[r2SCAN] HfTiN (C2/m): mean atomic volume = 14 A^3/atom
[r2SCAN] monoclinic ZrMo₂O₈ (C2/c, No. 15): mean atomic volume = 13 A^3/atom; vs lab value: volume = 13.00 Å³/atom (diffraction)
[r2SCAN] MnBe3 (P4/mmm): mean atomic volume = 9 A^3/atom
[r2SCAN] MnRhZn₆ (Fm3̄m, No. 225): mean atomic volume = 14 A^3/atom
[r2SCAN] Ag₂MgGeS₄ (Pc, No. 7): mean atomic volume = 22 A^3/atom
[r2SCAN] Ti5Ge3 (P63/mcm): mean atomic volume = 16 A^3/atom; vs lab value: volume = 16.06 Å³/atom (diffraction)
[r2SCAN+rVV10] SrAg₂SnS₄ (I222, No. 23): mean atomic volume = 23 A^3/atom
[HSE06] Sr₃Nb₅O₁₅ (P4/mbm, No. 127): mean atomic volume = 13 A^3/atom
[r2SCAN] Ag₂CrO₂ (P3̄m1, No. 164): mean atomic volume = 13 A^3/atom
[r2SCAN+U] Ti₂V₂O₇ (P1̄, No. 2): mean atomic volume = 10 A^3/atom
[r2SCAN] double perovskite Ba₂ScSbO₆: mean atomic volume = 14 A^3/atom
[r2SCAN+rVV10] CuSnSbTe₃ (R3m, No. 160), spin-restricted: mean atomic volume = 29 A^3/atom
[r2SCAN] NdFe₂P₂ (I4/mmm, No. 139): mean atomic volume = 16 A^3/atom
[r2SCAN+D4] 1T-IrTe₂: mean atomic volume = 24 A^3/atom; vs lab value: IrTe2 (C2): volume = 23.77 Å³/atom (100 K, diffraction)
[r2SCAN+rVV10] CsZn₄P₃ (P4/mmm, No. 123): mean atomic volume = 21 A^3/atom; vs lab value: volume = 21.56 Å³/atom (200 K, diffraction)
[r2SCAN+rVV10] CaPb₃Se₄ (Pm3̄m, No. 221): mean atomic volume = 28 A^3/atom
[r2SCAN] MnCo₃Ge₂ (P3̄m1, No. 164): mean atomic volume = 12 A^3/atom
[r2SCAN] Sc2SeS2 (Immm): mean atomic volume = 23 A^3/atom
[r2SCAN+rVV10] InAsSe (Pnma): mean atomic volume = 26 A^3/atom
[r2SCAN+rVV10] KSn4S8 (C2/m): mean atomic volume = 28 A^3/atom
[r2SCAN] Hg2SnSiP4 (I-4): mean atomic volume = 23 A^3/atom
[PBEsol] Hf₄RhHg (P4/mmm, No. 123): mean atomic volume = 20 A^3/atom
[r2SCAN+rVV10] Mg₃CdS₄ (Pm3̄m, No. 221): mean atomic volume = 18 A^3/atom
[r2SCAN+rVV10] Sr(N₃)₂ (Fddd, No. 70): mean atomic volume = 15 A^3/atom
[r2SCAN] TiMoC2 (P63/mmc): mean atomic volume = 10 A^3/atom
[r2SCAN+rVV10] Ba₇In₃O₂ (Cmmm, No. 65): mean atomic volume = 33 A^3/atom
[r2SCAN] K₃V₃O₈ (P3̄m1, No. 164): mean atomic volume = 14 A^3/atom
[optB86b-vdW] ZrSnSe4 (Imm2): mean atomic volume = 26 A^3/atom
[HSE06] beta-Al2TiO5 (Cmcm): mean atomic volume = 10 A^3/atom
[r2SCAN] ScIrSi₂ (Pnma, No. 62): mean atomic volume = 15 A^3/atom
[r2SCAN] HT-TiPtGe (Pnma): mean atomic volume = 16 A^3/atom
[r2SCAN] TiNbSbO₆ (P1̄, No. 2): mean atomic volume = 12 A^3/atom